Formula & Symmetry & System & Method & Remark & Result & experimental value \\
\hline
HfNbC2 & P4/mmm & - & PET-MAD-S 1.6 (machine-learned potential) & - & G_VRH 177.7 GPa; Hill Young's modulus EH 431.7 GPa; C11 489.3 GPa; C12 177.0 GPa; C13 88.81 GPa; C33 580.8 GPa & - \\
Zn4SSe3 & Pm & - & PBE & - & V/N 23 Å^3/atom & - \\
NiZn5O6 & P3m1 & (0001) biaxial strain, ε = +1% & PBEsol & - & strain perpendicular to the (0001) plane -1.234 % & - \\
yttrium oxide (Y2O3) & R-3c & (11-20) biaxial strain, ε = -2.4% & WC & - & V/N 14 Å^3/atom & unstrained Y2O3 (Ia-3): volume = 14.89 Å³/atom (diffraction) \\
Cs3RbPt2Cl12 & P-4m2 & +6.75% shear strain between [001] and [100] & HSE06 & - & calculated minimum direct band gap 3.412 eV & - \\
iron arsenic sulfide (FeAsS) & P2_1/c & (100) biaxial strain, ε = -1.5% & r2SCAN & doubtful & hole effective mass (harmonic mean over directions) 1.622 m_0 & - \\
zirconium trichloride (ZrCl3) & P6_3/mcm & ε_[1-100] = +1.5%, uniaxial & LDA & - & strain energy 0.519 meV per atom; uniaxial normal stress (compression negative) 0.411 GPa & - \\
MoW3S2Se6 & - & 2D form & PW91 & doubtful & ionization energy 5.5 eV & - \\
FePtNi6 & Fm-3m & ε_[111] = -4.5%, uniaxial & PBEsol & - & magnetic moment 0.9 μB per atom & - \\
osmium sesquisilicide (Os2Si3) & Pbcn & (001) biaxial strain, ε = -1.5% & PBEsol & - & electron effective mass m* 0.28 m_0 & - \\
rock-salt InSb & Fm-3m & - & PBEsol & - & V/N 27 Å^3/atom & InSb (F-43m): volume = 33.85 Å³/atom (diffraction) \\
Ge3Si & P6_3mc & - & r2SCAN & - & lowest optical phonon frequency at Γ (imaginary shown as negative) 55.04 cm^-1 & - \\
AlB3N4 & P-4m2 & -1.5% biaxial strain in the (110) plane & GFN1-xTB (tight binding) & - & V/N 7 Å^3/atom & - \\
CdSiN2 & R3m & - & PET-OMat-S (machine-learned potential) & without LO-TO splitting & top zone-centre optical mode 1039 cm^-1 & - \\
SnWO5 & I4mm & - & HSE06 & - & calculated minimum direct band gap 3.966 eV & - \\
Y2GaInN4 & R3m & - & MACE-MPA-0+D3(BJ) (machine-learned potential) & - & formation energy -0.9 eV atom⁻¹ & - \\